First-principles data

- GaHg$_2$AgS$_4$ (space group I-42m, no. 121): r2SCAN+rVV10 K$_0$ 66 GPa
- Ag$_2$MoO$_4$ (silver molybdate) (space group Fd-3m, no. 227): hybrid DFT (HSE06) minimum direct CB1–CB2 splitting near the CBM (HSE06, up to 5 eV) 0.73 eV
- Sn$_3$NiZr$_5$ (space group P6$_3$/mcm, no. 193), (10-12) face, NSP calculation: DFT (PBEsol) surface energy γ 1.71 J/m²
- 2H-lanthanum dibromide: r2SCAN+rVV10 cell volume per atom 33.5 Å³ per atom [measured: volume 33.71 Å³/atom (diffraction)]
- ZnNaAs (space group P4/nmm, no. 129): hybrid DFT (HSE06) theoretical smallest direct band-gap energy E$_g$,dir 1.22 eV, theoretical band gap with SOC 1.12 eV
- BeCd$_3$Te$_4$ (space group P-43m, no. 215), (310) face: r2SCAN+rVV10 (remark: perhaps lowered by a distortion) surface energy γ 0.50 J/m²
- DyAl2Si2 (space group P-3m1): DFT (r2SCAN) K$_0$ 85 GPa
- Ni$_3$Co$_4$ (space group P6$_3$/m, no. 176): DFT (PBEsol) average vacancy-set energy 1.91 eV
- CuNa$_2$KO$_2$ (space group I4/mmm, no. 139): DFT (r2SCAN) magnetic moment 0.00 μ_B/atom
- Cu$_2$YSr$_2$TlO$_7$ (space group P4/mmm, no. 123): DFT (r2SCAN) theoretical smallest direct band-gap energy E$_g$,dir 1.05 eV
- MnBa$_2$TeO$_6$ (space group Fm-3m, no. 225): hybrid DFT (HSE06) theoretical smallest direct band-gap energy E$_g$,dir 2.55 eV, crystal density 6.63 g/cc, energy relative to competing phases -42 meV per atom
- IrSc$_{35}$Sb$_{18}$P$_{18}$ (space group P3m1, no. 156): DFT (r2SCAN) cell volume per atom 21.8 Å³ per atom
- Al2SeO6 (space group Pnnm): hybrid DFT (HSE06) theoretical smallest direct band-gap energy E$_g$,dir 4.86 eV, theoretical band gap with SOC 4.86 eV
- Hf3Ir2In3 (space group P-62m): DFT (r2SCAN) crystal elongation from the Wulff construction 1, flatness of the Wulff polyhedron 1.03, area fraction of the dominant facet family in the Wulff shape 51 %, ⟨γ⟩_Wulff 1.616 J/m², formation energy at a particle size of 5 nm -0.441 eV atom⁻¹, degree of sphericity of the equilibrium crystal habit 0.95
- OsTcTi$_2$ (space group Fm-3m, no. 225), (311) face: DFT (r2SCAN) surface energy γ 3.13 J/m²
- Sc6Se5 (space group C2/m): RPBE RPBE-calculated nitrogen adsorption energy ΔE_N* -2.72 eV
- Al$_3$Zr$_5$ (space group I4/mcm, no. 140), (001) face: DFT (r2SCAN) surface energy γ 1.77 J/m²
- ScAlGe (space group Cmcm), (130) surface: DFT (r2SCAN) workfunction 4.15 eV
- C49 hafnium disilicide, compare: mixture: DFT (LDA) DFT-LDA atomic volume 15.51 Å³ per atom, LDA formation energy -0.670 eV atom⁻¹ [measured: volume 16.23 Å³/atom (diffraction)]
- Fe$_{12}$NdB$_6$ (space group R-3m, no. 166): DFT (r2SCAN) (remark: 4f moments left out) maximum local magnetic moment 2.59 μ_B, magnetization 1.49 T, abs(P(E$_F$)) 30 %, magnetic energy difference ΔE = E$_{other}$ − E$_{FM}$ (lowest-energy other order) 100 meV per magnetic atom [measured: saturation magnetisation 1.01 T (SrNi12B6 type, metastable, 4.2 K)]
- hexagonal zinc indium sulfide (space group P6$_3$mc, no. 186): r2SCAN+rVV10 theoretical energy gap 0.54 eV [measured: band gap 2.29 eV (hexagonal layered, powder, UV-Vis diffuse reflectance)]
- chalcopyrite In$_{0.5}$Ga$_{0.5}$Sb: r2SCAN+rVV10 magnetic moment 0.00 μ_B/atom
- Rh$_2$Ru (space group I4/mmm, no. 139), (103) face: RPBE RPBE-calculated adsorption energy E$_{ads}$ for CO -1.717 eV
- rock salt yttrium nitride: DFT (r2SCAN) enthalpy of formation -1.96 eV atom⁻¹ [measured: formation enthalpy -299.2 kJ/mol (cubic, 298 K)]
- Sc$_5$Ge$_2$ (space group C2/c, no. 15), (31-1) face: DFT (r2SCAN) surface energy γ 1.37 J/m²
- BiAgOS (space group P4/nmm, no. 129): r2SCAN+rVV10 crystal density 8.63 g/cc, energy relative to competing phases 8 meV per atom, E$_{coh}$ 3.66 eV atom⁻¹
- 2H-LiTaS2 (space group P63/mmc): DFT (r2SCAN) K$_0$ 92 GPa
- NASICON-type TlTi$_2$P$_3$O$_{12}$: DD-r2SCANH with spin-orbit coupling smallest vertical gap relative to the band gap E$_g$, both from DD-r2SCANH 0.02 eV
- Mn3Co3Ga2 (space group Pmmm), (001) surface: RPBE (remark: on the MnCo side of (001), next to Co and Mn) DFT-RPBE N$_2$ dissociation barrier relative to the adsorbed molecule 1.28 eV, RPBE energy barrier for dissociative chemisorption of N$_2$(g) 0.73 eV, DFT-RPBE energy of side-by-side N$_2$ dissociation products -1.58 eV, E$_{TS}$ for N$_2$ dissociation in RPBE 0.726 eV
- Fe$_8$Ba$_6$S$_{15}$ (space group I4/m, no. 87): r2SCAN+rVV10 crystal density 4.39 g/cc, energy relative to competing phases 7 meV per atom, E$_{coh}$ 4.81 eV atom⁻¹
- W$_8$Ba$_7$KO$_{32}$ (space group I-4, no. 82): DFT (r2SCAN) K$_0$ 57 GPa
- Ho$_5$PdSb$_2$ (space group #62): r2SCAN+rVV10 shear modulus 38 GPa, Young's modulus 96 GPa